Calculated properties

Compound	Space group	Case	Method	Remark	Result	observed
BaGaSnH	P3m1	-	r2SCAN with independent particles and G0W0's gap, where absorption reaches 1 per μm	-	photon energy at which the absorption coefficient reaches 1 μm⁻¹ 0.83 eV	-
LiRhBi	F-43m	-	r2SCAN	-	mass density 8.79 g cm⁻³; cohesive energy Ec 3.35 eV/atom; density of states at the Fermi energy 0.611 per eV per atom	-
Ba3SnO	Imma	-	HSE06	-	formation energy per atom -1.50 eV/atom	-
burnt lime	-	-	DD-r2SCANH	-	calculated bandgap 6.73 eV	band gap 7.0 eV
Sr2Ca3Ge3	I4cm	-	r2SCAN	-	current spin polarisation (positive for majority spin) 0.0 %; ωp,min over all directions 0.45 eV; largest principal plasma frequency 0.48 eV; ρλ product 521.9 10⁻¹⁶ Ω m²; ρλ along the best axis 496.3 10⁻¹⁶ Ω m²; resistivity × electron MFP, worst axis 535.7 10⁻¹⁶ Ω m²	-
Hf2N2Se	P63/mmc	-	HSE06	-	mean atomic volume 14.9 A^3/atom	-
sodium hexafluoroscandate	Fm-3m	-	r2SCAN+rVV10	-	magnetic moment per atom 0.00 μB/atom	-
AgSb2Se3Cl	P2_1/m	-	r2SCAN+rVV10	without LO-TO splitting	top zone-centre optical mode 221 cm-1	-
sodium phosphorodithioate	Cmc2_1	gap: G0W0	the Bethe-Salpeter equation (on r2SCAN's bands, from G0W0's gap)	-	calculated first bright exciton energy (based on the G0W0 gap) 4.63 eV	-
CaThNb2O8	C2	-	r2SCAN with independent particles and HSE06's gap	-	Abbe no. 35.2	-
RbAsSe2	Pbcm	-	r2SCAN+rVV10	-	formation energy per atom -0.70 eV/atom	-
erniggliite (Tl2SnAs2S6)	-	-	r2SCAN	-	average electron effective mass 0.40 m_e	-
AlB2-type BaGa2	P6/mmm	-	r2SCAN+rVV10	-	ωp,mid/ωp,max (principal values) 1	-
PdRhO2 delafossite	-	-	r2SCAN+rVV10	-	energy width of the hyperbolic regime 0.56 eV; C* value in CIELAB colour space 3; lightness index L* 66; CIELAB red–green component 3; CIE 1976 colour parameter b* 1; minimum plasma energy over polarizations 0.25 eV	-
TiNbB2	Amm2	-	r2SCAN	-	mass density 6.13 g cm⁻³; signed distance to the hull of all other phases (positive above) -1 meV atom⁻¹; cohesive energy Ec 6.75 eV/atom; density of states at the Fermi energy 0.40 per eV per atom	-
KNaCu4S4	P2/m	-	rev-vdW-DF2	-	formation energy per atom -0.54 eV/atom	-